First-principles data

| Formula | Space group | System | Functional | Remark | Result | experimental value |
|---|---|---|---|---|---|---|
| tetragonal Ru3ZnGa2 | P4/mmm | - | HSE06 hybrid DFT | - | N(E) within ~0.2 eV of EF 0.874 states/eV per atom; Hill-averaged shear modulus GH 82.15 GPa; polycrystalline Young's modulus (Hill) 218.4 GPa; second-order elastic constant C11 268.1 GPa; second-order elastic constant C12 198.3 GPa; second-order elastic constant C13 180.3 GPa | - |
| orthorhombic TaPd2 | Cmcm | -0.8% biaxial strain parallel to (001) | MACE-MPA-0 (machine-learned potential) | doubtful | E_strained − E_unstrained 3.045 meV atom⁻¹; mean in-plane stress (negative in compression) -3.839 GPa | - |
| orthorhombic Hf2WSi6 | C222 | - | rSCAN | - | N(E) within ~0.2 eV of EF 0.212 states/eV per atom | - |
| tetragonal Sr4SbBiO | I4mm | - | r²SCAN-L | - | hole effective mass (harmonic mean over directions) 0.302 m0 | - |
| Li2HgSiSe4 | I-42m | - | PET-OMAD-S+D3(BJ) (machine-learned potential) | - | incompressibility 43 GPa | - |
| Y2CN2O2 | P-3m1 | +6.75% shear strain between [11-20] and [1-100] | GGA-PBEsol | - | lowest zone-center optical phonon frequency (negative if imaginary) 118.4 cm^-1; average high-frequency dielectric constant 4.134; n_avg (long-wavelength limit, mean over directions) 2.033 | - |
| orthorhombic Ir3WO8 | Immm | - | TM | doubtful | mean atomic volume 11.0 Å³ per atom | - |
| Zn2CdAl2 | I4/mmm | - | vdW-DF-cx | - | mean atomic volume 18.0 Å³ per atom | - |
| trigonal LuMn2Sb2 | P-3m1 | - | MACE-MPA-0 (machine-learned potential) | - | lowest zone-center optical phonon frequency (negative if imaginary) 65.60 cm^-1 | - |
| rhombohedral InGaO3 | R32 | - | PET-MAD-S 1.6+D3(BJ) (machine-learned potential) | - | mean atomic volume 11.1 Å³ per atom | InGaO3 (P63/mmc): volume = 11.42 Å³/atom (diffraction) |
| cubic CsKTe | F-43m | - | r2SCAN meta-GGA | - | static dielectric constant 6.2 | - |
| rocksalt InSe | - | - | GGA-PBEsol | without LO-TO splitting | highest-frequency Γ mode without LO–TO splitting 101 cm^-1 | InSe (gamma (layered), R3m): highest zone-centre phonon = 227 cm⁻¹ (Raman) |